Computed values

| crystal | space group | functional | remark | bulk modulus B [GPa] | experiment |
|---|---|---|---|---|---|
| CaZnAsCl | R-3m, #166 | rVV10 | - | 36 | - |
| Al2InGaTeSe3 | Pm | PET-MAD-S 1.6+D3(BJ) (machine-learned potential) | - | 24 | - |
| Sc$_3$Zn$_4$Sn$_2$ | P-62m, #189 | r²SCAN | - | 85 | - |
| La$_2$Ti$_3$MnB$_4$ | C222, #21 | MACE-MPA-0 (machine-learned potential) | - | 69 | - |
| Nb2Co3Cu | Ama2 | PBEsol | - | 233 | - |
| CsLiZrF$_6$ | P312, #149 | PBEsol | - | 23 | - |
| Ni$_3$AlZn$_2$Ga | C2/m, #12 | MACE-MPA-0 (machine-learned potential) | - | 126 | - |
| TaWCr2 | P4/mmm | PET-OMat-S (machine-learned potential) | - | 245 | - |
| NaRuPb$_2$O$_6$ | P2$_1$/c, #14 | PBEsol | doubtful | 80 | - |
| Sr$_2$CaP$_4$ | Fdd2, #43 | MACE-MPA-0 (machine-learned potential) | - | 50 | - |
| BaCa4Te3Se2 | Cm | PET-OMAD-S (machine-learned potential) | - | 39 | - |
| SiTeI | C2/m, #12 | HSE06+D3(BJ) | - | 21 | - |
| MoO3 | P4/nmm | r²SCAN | - | 114 | - |
| Sc$_2$CF$_2$ | R-3m, #166 | SevenNet-l3i5+D3(BJ) (machine-learned potential) | - | 75 | - |
| Cd4HfSn3O12 | P-1 | SevenNet-0 (machine-learned potential) | - | 165 | - |
| Co5Ni4CuAg2 | Cm | EAM (force field) | - | 133 | - |
| PtPd$_3$Te$_8$ | P-3m1, #164 | PET-OMat-S (machine-learned potential) | - | 54 | - |
| Ta4NbGe3 | I4/mcm | PBEsol | - | 208 | - |
| Ir$_3$Rh$_3$Pt | R-3, #148 | PBEsol | - | 333 | - |
| Cd3Zn2Se5 | Cm | PET-MAD-S 1.6 (machine-learned potential) | - | 52 | - |
| PtTeS$_4$ | P-1, #2 | rVV10 | - | 39 | - |
| VNiGa | I4mm, #107 | PBEsol | - | 188 | - |
| BaLaAu2Zn2 | P-3m1 | PBEsol | - | 57 | - |
| Ge3N4 | I-43d | PBEsol | - | 190 | Ge3N4 (Fd-3m): bulk modulus 254 GPa (room-temperature compression curve) |
| Ni$_3$RuCo$_4$Si$_3$Ge | Pm, #6 | PET-OMat-S (machine-learned potential) | - | 206 | - |
| Lu$_2$Cu$_2$SrPbSe$_6$ | Amm2, #38 | PBEsol | - | 56 | - |
| Cu$_3$Au$_5$In | Imm2, #44 | PBEsol | - | 153 | - |
| Li2ThBr6 | P-31m | MACE-MPA-0+D3(BJ) (machine-learned potential) | - | 15 | - |
| Ta$_3$MoSi$_2$ | Fmm2, #42 | PET-OMat-S (machine-learned potential) | - | 217 | - |
| Ag$_2$ZnIn$_2$S$_5$ | Cm, #8 | PBEsol | - | 65 | - |
| Hf4Pt4ZnCd3 | P-1 | PET-OMat-S (machine-learned potential) | - | 146 | - |
| PtCo$_3$Ni | Cm, #8 | r²SCAN | - | 221 | - |